| Formula | Space group | System | Functional | Remark | Result | experimental value |
|---|---|---|---|---|---|---|
| c-silicon | - | - | HSE | - | computed Eg (direct) 3.339 eV | smallest direct gap 3.4 eV (300 K) |
| Cu₂ScGaO₄ | P3̄m1, no. 164 | titanium substitutional on gallium, substitution level 1/4 | GGA-PBE | - | unit-cell parameter a 3.159 Å; c-axis length 11.50 Å; average distance from the impurity site to the 6 nearest atoms 2.079 Å; relative change in mean atomic volume 1.014 % | - |
| wurtzite cadmium telluride | P6₃mc, no. 186 | (112̄0)-oriented surface, 6.9-Å-thick slab | LDA | - | VBM depth below vacuum 5.7 eV | CdTe (phase not stated): ionisation energy 5.78 eV (p-type, quoted as hole affinity) |
| MnZnTe₂ | Pnnm, no. 58 | (001)-oriented surface, 4.2-Å-thick slab | LDA | - | spin polarization near the Fermi level 7.93 %; maximum site-projected spin moment 3.828 Bohr magnetons | - |
| rocksalt nickel hydride | - | (001)-oriented surface, 5.5-Å-thick slab | GGA-PBEsol | - | height difference between the highest and lowest nuclei in the film 4.005 Å; minimum interatomic distance 1.756 Å | - |
| CdZn₂SSe₂ | Cm, no. 8 | (010)-oriented surface, 4.1-Å-thick slab | LDA | doubtful: it includes the strain energy of another functional's geometry | surface energy 0.5 J m⁻² | - |
| ScAlN₂ | Pna2₁, no. 33 | (010)-oriented surface, 10.3-Å-thick slab | LDA | - | EA 2.0 eV | - |
| chromium monoboride | - | (001)-oriented slab, thickness t ≈ 7 Å | GGA-PBEsol | doubtful | WF 4.6 eV | - |
| tungsten sulfoselenide | C2/m, no. 12 | isolated sheet, 2-layer | PBE0@PBE | - | computed Eg 2.5 eV | WSeS (P3m1): optical gap 1.89 eV (film, 1 layer, 4 K, reflectance contrast and photoluminescence) |
| Ge2SSe | Pmc21 | - | rev-vdW-DF2 | - | unit-cell parameter a 3.786 Å; lattice constant b 4.352 Å; c-axis length 10.78 Å; ρ 4.794 g/cc; mean NN distance 2.487 Å; avg. interlayer spacing 5.388 Å | - |
| MgZrN₂ | R3̄m, no. 166 | aluminum substitutional on magnesium, substitution level 1/7 | rSCAN | - | computed widest band gap in the vicinity of the Fermi level 1.325 eV; computed energy of the lowest unoccupied state relative to the highest occupied state 0.000 eV | - |
| Zn7CdS4Se3Te | Pm | - | PET-OMAD-S (machine-learned potential) | - | average volume per atom 22 A^3/atom | - |
| Cs₄RbCa₂As₃ | I4/mmm, no. 139 | - | GGA-PBE | - | G_Hill 10.03 GPa; aggregate Young's modulus Y (VRH) 25.18 GPa; C11 31.67 GPa; C12 14.04 GPa; C13 8.19 GPa; C33 30.62 GPa | - |
| La | - | (0001) film, about 9 Å thick, with Ca for the outermost La | LDA (VWN) | - | computed Eg 0.0 eV | - |
| ferroelectric orthorhombic hafnium oxide | - | (100)-oriented surface, 10.4-Å-thick slab | HSE06@PBE | - | EA 2.4 eV | HfO2 (phase not stated): electron affinity 2.7 eV |
| ScZnAlO₄ | R3m, no. 160 | (112̄0)-oriented surface, 4.8-Å-thick slab | GGA-PBE | - | computed Eg 3.0 eV | - |
| SnSiC₂ | P6₃mc, no. 186 | (101̄0)-oriented surface, 14.5-Å-thick slab | PBE+D3(BJ) | - | WF 5.0 eV | - |
| zirconia | P4₂/nmc, no. 137 | (100)-oriented surface, 10.8-Å-thick slab | GGA-PBE | doubtful: it includes the strain energy of another functional's geometry | surface energy 0.9 J m⁻² | ZrO2 (tetragonal, P42/nmc): mean surface energy 0.9 J/m² (nanostructure, surface enthalpy, nanocrystalline samples, area from XRD crystallite size, oxide melt solution calorimetry) |
| AgInSSe | R3m, no. 160 | (112̄0)-oriented surface, 5.8-Å-thick slab | LDA | - | electronic density of states near the Fermi level (within about 0.2 eV) 0.494 states/eV per atom | - |
| TaNb₃AsP₃ | Cm, no. 8 | (010)-oriented surface, 5.0-Å-thick slab | optB88-vdW | doubtful: it includes the strain energy of another functional's geometry | surface energy 2.7 J m⁻² | - |
| WMoSi₄ | C2/m, no. 12 | (100)-oriented surface, 8.1-Å-thick slab | GGA-PBE | - | electronic density of states near the Fermi level (within about 0.2 eV) 0.542 states/eV per atom | - |
| Sc₃In₂N₅ | R3̄m, no. 166 | - | SevenNet-0 (machine-learned potential) | - | B0 172 GPa | - |
| GaAl2N3 | P3m1 | - | PBE0 | - | computed widest band gap in the vicinity of the Fermi level 5.022 eV; computed energy of the lowest unoccupied state relative to the highest occupied state 5.022 eV | GaAl2N3 (alloy, P63mc): band gap 4.87 eV (film, optical transmittance and reflectance) |
| TiNbSi₄ | Amm2, no. 38 | germanium substitutional on silicon (site 4 of 4), 12.5% Ge substitution | GGA-PBE | - | electronic density of states near the Fermi level (within about 0.4 eV) 0.407 states/eV per atom | - |
| GaAlNP | P3m1, no. 156 | (112̄0)-oriented surface, 7.0-Å-thick slab | HSE | - | EA 3.4 eV | - |
| In2CS | P3m1 | - | HSE | - | computed Eg (direct) 0.495 eV | - |
| W | Im-3m | (110) surface, 8.9 Å film | rev-vdW-DF2 | - | surface energy 3.6 J m⁻² | W (Im-3m): mean surface energy 2.9 J/m² (crystal-vapor) |
| In₂PAs | I4̄2d, no. 122 | - | r²SCAN | - | average volume per atom 27 A^3/atom | - |
| BaSr₂Ti₃O₉ | P3̄m1, no. 164 | - | HSE | - | computed widest band gap in the vicinity of the Fermi level 3.233 eV; computed energy of the lowest unoccupied state relative to the highest occupied state 3.233 eV | - |
| cesium germanium iodide | P4/mbm, no. 127 | - | TPSS | doubtful: it includes the strain energy of another functional's geometry | E_f -0.9 eV per atom | - |
| KTiPBr | R3m, no. 160 | (112̄0)-oriented surface, 5.7-Å-thick slab | LDA | doubtful: it includes the strain energy of another functional's geometry | surface energy 0.4 J m⁻² | - |
| MgZnO₂ | P3m1, no. 156 | neutral missing zinc atom, 36 atoms per supercell | PBE+D3(BJ) | - | computed widest band gap in the vicinity of the Fermi level 2.119 eV; computed energy of the lowest unoccupied state relative to the highest occupied state 0.000 eV | MgZnO2 (alloy, P63mc): band gap 4.5 eV (film) |